Q: What does anisotropic Eliashberg theory in PBEsol give for Laves phase RbBi2?
A: The superconducting critical temperature T_c (anisotropic Migdal–Eliashberg) is 3.5 K.
When it is measured, the superconducting temperature is 4.25 K.

Task: estimate the HSE result for HgCrF8 (Cmmm, no. 65).
Answer: computed E_gap 1.1 eV

Task: estimate the r2SCAN+rVV10 result for Y2BiI2 (P-3m1).
Answer: width of the transparency window above the lowest plasmon 0.05 eV, hyperbolic window width ΔE 0.84 eV, chroma √(a*² + b*²) 10, perceptual lightness L* 54, a* -6 and color coordinate b* 9

Task: estimate the r²SCAN result for ScGa3Al2 (P4mm, no. 99).
Answer: hyperbolic window width ΔE 0.00 eV, chroma √(a*² + b*²) 2, perceptual lightness L* 90, a* -1, color coordinate b* -2 and minimum ħω_p over polarizations 4.06 eV

Q: What does r²SCAN give for Mo4SiP (P4/mcc, no. 124)?
A: The total magnetic moment per atom is 0.0 μB/atom.

Task: estimate the r2SCAN+rVV10 result for CaCl2 (calcium chloride) (R-3m, no. 166).
Answer: mean atomic volume 27 Å3/atom
In experiments on CaCl2 (Pnnm), the volume is 28.09 Å³/atom (diffraction).

Q: What does r²SCAN give for AgPt(CN)3 (Cc)?
A: The total magnetic moment per atom is 0.0 μB/atom.

Task: estimate the r²SCAN result for SbF3 (antimony trifluoride) (Cmc2_1, no. 36).
Answer: computed smallest valence-to-conduction band separation at the same k-point 3.93 eV